formula, space group, case, measured, method, remark, result
Hf2NiCu, Amm2, -0.5% biaxial strain in the (001) plane, -, SevenNet-0 (machine-learned potential), -, "energy relative to the unstrained cell 0.225 meV/atom; mean in-plane stress, positive in tension -0.437 GPa"
GeSi3O8, Cmmm, -, -, rigid-ion Morse (force field), -, volume 8.6 Å³/atom
L12 NbRu3, -, -1.6% biaxial strain parallel to (001), -, GGA-PBEsol, -, lowest optical phonon at the zone centre (negative if imaginary) 145.9 cm⁻¹
PbSi5N8, R-3m, -, -, SevenNet-l3i5+D3(BJ) (machine-learned potential), without LO-TO splitting, highest zone-center phonon frequency 905 cm-1
CrO3, Ama2, under uniaxial strain of +1% in the [100] direction, unstrained CrO3 (Ama2): optical gap 2.0 eV, DFT-LDA, -, calculated band gap 1.80 eV
Cd3HgSe2Te2, Pmm2, -1% biaxial strain parallel to (001), -, DFT-LDA, -, longest distance from Te to its first shell of neighbours 2.769 Å; strain normal to the (001) plane 1.510 %
ScInN2, P4/mmm, -, -, GGA-PBE, -, bulk modulus 177 GPa
ZnS, P6_3mc, shear strain of +2.25% between the [1-100] and [0001] directions, -, GGA-PBE, -, mean distance to the nearest neighbour 2.352 Å; shortest distance from S to its first shell of neighbours 2.350 Å; longest distance from S to its first shell of neighbours 2.363 Å
CrSb2, Pnn2, -1.2% uniaxial strain along [010], unstrained CrSb2 (I4/mcm): saturation moment per atom 0.4 μB (saturation moment), GGA-PBE, -, net magnetic moment 0.00 μB/atom
ScPb2SbO6, P4/mmm, -, -, MACE-MPA-0 (machine-learned potential), -, elastic constant C44 77.96 GPa; Poisson's ratio (Hill average) 0.265; longitudinal speed of sound in a polycrystal 5.524 km/s; transverse speed of sound in a polycrystal 3.122 km/s; elastic Debye temperature 430.6 K
Ga3P2As, Cm, Imm2 order, -, r2SCAN meta-GGA, -, calculated band gap 1.79 eV
w-BN, -, "+2% (10-10) biaxial strain, out-of-plane dimension fixed", -, GFN1-xTB (tight binding), -, lowest optical phonon at the zone centre (negative if imaginary) 451.7 cm⁻¹
InVSe4, Pmn21, -0.8% biaxial strain in the (001) plane, -, PBE+D3(BJ), -, lattice constant a 3.437 Å; lattice constant b 6.684 Å; lattice constant c 11.38 Å; density 6.120 g/cm³; mean distance to the nearest neighbour 2.510 Å; shortest distance from V to its first shell of neighbours 2.395 Å
LiMg2Sn, Cm, +1.5% shear strain between [100] and [010], -, DFT-LDA, -, density of states within about 0.2 eV of the Fermi level 0.331 states/eV per atom; mean Fermi velocity 8.954 10⁵ m/s; energy relative to the unstrained cell 0.256 meV/atom; shear stress 0.271 GPa
WO2, -, 2D sheet, -, r2SCAN meta-GGA, -, electron affinity 5.18 eV
V2Sn3S8Se2, P3m1, -, -, r2SCAN meta-GGA, -, net magnetic moment 0.14 μB/atom
Cr3NiPb4, P-3m1, -, -, SevenNet-l3i5 (machine-learned potential), -, shear modulus (Hill average) 16.71 GPa; Young's modulus (Hill average) 45.67 GPa; elastic constant C11 63.20 GPa; elastic constant C12 47.90 GPa; elastic constant C13 53.81 GPa; elastic constant C33 88.97 GPa
RuCo5, P-3m1, -1.2% biaxial strain in the (0001) plane, -, SevenNet-l3i5 (machine-learned potential), -, "energy relative to the unstrained cell 4.698 meV/atom; mean in-plane stress, positive in tension -5.449 GPa"
InGaO3, R32, +4.5% shear strain between [0001] and [1-100], "unstrained InGaO3 (β-Ga2O3 type, C2/m): band gap 3.3 eV (approximate)", GGA-PBE, -, calculated band gap 1.44 eV
PtFeCoNi, Pmm2, -, -, r2SCAN meta-GGA, doubtful: it includes the strain energy of another functional's geometry, formation energy -0.11 eV/atom
Pb2SbBr, P3m1, -0.75% biaxial strain parallel to (0001), -, PET-OMat-S (machine-learned potential), -, volume 39.3 Å³/atom
hcp Ir, P63/mmc, at 5 GPa, -, PET-OMat-S (machine-learned potential), without LO-TO splitting, highest zone-center phonon frequency 207 cm-1
TaHfSe4, P2/m, shear strain of +2.25% between the [010] and [001] directions, -, optB88-vdW, -, density of states within about 0.2 eV of the Fermi level 0.362 states/eV per atom
ThSn, Pm-3m, -, -, r2SCAN+D3(BJ)-ATM, -, volume 28.8 Å³/atom